r2SCAN+U run on CrAl3O6 (No. 167) finished: maximum atomic magnetic moment μ_max = 2.39 Bohr magnetons, magnetization = 0.00 T, energetic preference for ferromagnetism over the lowest-lying alternative ordering = -30 meV per magnetic atom
DFT-PBE run on NbYbO4 (No. 15) finished: magnetic moment = 0.17 μB per atom
DD-RSH-CAM with spin-orbit coupling run on YBaLiSe3 (No. 11) finished: calculated DD-RSH-CAM minimum direct gap minus fundamental gap = 0.00 eV
DFT-HSE06 run on ordered CsIn0.5Ga0.5F3 (No. 225) finished: calculated energy band gap = 4.83 eV
DFT-r2SCAN run on Sb6O13 (No. 8) finished: ρ = 5.64 g/cm^3, energy above the lowest-energy combination of other phases = 47 meV atom⁻¹, cohesive energy (E_coh) = 4.17 eV/atom
DFT-r2SCAN run on EuYBeF7 (R3) finished: formation enthalpy = -3.92 eV/atom
DFT-r2SCAN run on Fe4Hf3Ge4 (No. 71) finished: formation enthalpy = -0.41 eV/atom
DFT-r2SCAN run on Heusler Co2TiSn (Fm-3m) finished: atomic volume = 13.9 A^3/atom; vs lab value: volume = 13.91 Å³/atom (diffraction)